{"compound": "Pd2Te", "space_group": "Pnma", "method": "DFT-r2SCAN", "volume [Å³/atom]": 19.0}
{"compound": "IrAl2O5", "space_group": "No. 2", "method": "DFT-r2SCAN", "volume [Å³/atom]": 9.7}
{"compound": "TcTe2O6", "space_group": "No. 100", "method": "DFT-r2SCAN", "volume [Å³/atom]": 14.8}
{"compound": "In3Te4I", "space_group": "C2", "method": "r2SCAN+rVV10", "volume [Å³/atom]": 37.4}
{"compound": "MnFe3O2(PO4)2", "space_group": "P-1", "method": "r2SCAN+U", "volume [Å³/atom]": 10.9}
{"compound": "RuAgLaO4", "space_group": "No. 14", "method": "DFT-r2SCAN", "volume [Å³/atom]": 13.6}
{"compound": "YW4B", "space_group": "C2/m", "method": "DFT-r2SCAN", "volume [Å³/atom]": 16.9}
{"compound": "Au2O3Se3S", "space_group": "P21/m", "method": "HSE06+D3", "volume [Å³/atom]": 18.4}
{"compound": "ordered Ba0.4Sr0.6O", "space_group": "No. 164", "method": "DFT-r2SCAN", "volume [Å³/atom]": 18.5}
{"compound": "SnAg6", "space_group": "No. 65", "system": "no spin", "method": "DFT-r2SCAN", "volume [Å³/atom]": 18.1}
{"compound": "Hg2Rb3", "space_group": "No. 71", "method": "DFT-r2SCAN", "volume [Å³/atom]": 48.7}
{"compound": "Ru3O4", "space_group": "No. 31", "method": "DFT-r2SCAN", "volume [Å³/atom]": 11.1}
{"compound": "V3Sr2O9", "space_group": "No. 9", "method": "DFT-HSE06", "volume [Å³/atom]": 13.3}
{"compound": "Sr4Mn2NCl9", "space_group": "P-421m", "method": "r2SCAN+U+rVV10", "volume [Å³/atom]": 25.5}
{"compound": "Ruddlesden-Popper Ru2Ca3O7", "method": "DFT-r2SCAN", "volume [Å³/atom]": 12.1}
{"compound": "Rb4Ti2NH2OF15", "space_group": "P1", "method": "DFT-r2SCAN", "volume [Å³/atom]": 15.1}
{"compound": "VFe2S4", "space_group": "No. 5", "method": "r2SCAN+rVV10", "volume [Å³/atom]": 16.1}
{"compound": "Co2InAlO6", "space_group": "P63/mcm", "method": "r2SCAN+U", "volume [Å³/atom]": 10.5}
{"compound": "AlCuTa", "space_group": "No. 63", "system": "no spin", "method": "DFT-r2SCAN", "volume [Å³/atom]": 14.3}
{"compound": "AlB", "space_group": "Im-3", "method": "DFT-r2SCAN", "volume [Å³/atom]": 15.2}
{"compound": "WCuO4", "space_group": "No. 88", "measured": "WCuO4 (P-1): volume 11.02 Å³/atom (diffraction)", "method": "r2SCAN+U", "volume [Å³/atom]": 11.2}
{"compound": "Mn7Er8O24", "space_group": "No. 2", "method": "r2SCAN+U", "volume [Å³/atom]": 11.0}
{"compound": "Mo2SiO7", "space_group": "No. 3", "method": "r2SCAN+rVV10", "volume [Å³/atom]": 11.9}
{"compound": "Ba3Sb2P4", "space_group": "No. 2", "method": "DFT-r2SCAN", "volume [Å³/atom]": 30.5}
{"compound": "BiAlV3", "space_group": "No. 160", "method": "r2SCAN+rVV10", "volume [Å³/atom]": 18.4}
{"compound": "Mn3CoNiB5", "space_group": "Cmcm", "method": "DFT-r2SCAN", "volume [Å³/atom]": 8.2}
{"compound": "MnF6", "space_group": "No. 2", "method": "r2SCAN+U+rVV10", "volume [Å³/atom]": 11.9}
{"compound": "Ag2TlAsS4", "space_group": "No. 121", "method": "DFT-r2SCAN", "volume [Å³/atom]": 23.8}
{"compound": "Bi4O5S", "space_group": "Aea2", "method": "r2SCAN+rVV10", "volume [Å³/atom]": 18.2}
{"compound": "HfN2", "space_group": "No. 205", "method": "DFT-r2SCAN", "volume [Å³/atom]": 11.1}
{"compound": "ordered Hg0.6Cd0.4Te", "space_group": "No. 156", "method": "r2SCAN+rVV10", "volume [Å³/atom]": 34.7}
{"compound": "Mo5O14", "space_group": "No. 10", "method": "r2SCAN+U", "volume [Å³/atom]": 15.0}